{"formula": "rhombohedral K2LuTlI6", "sg": "R3", "xc": "HISS", "computed band gap E_g [eV]": 4.4}
{"formula": "tetragonal Ca3Ti2O7", "sg": "I4/mmm", "measured": "Ca3Ti2O7 (Cmc21): band gap 3.94 eV (single crystal, 300 K, optical absorption)", "xc": "DFT-PBEsol", "computed band gap E_g [eV]": 1.9}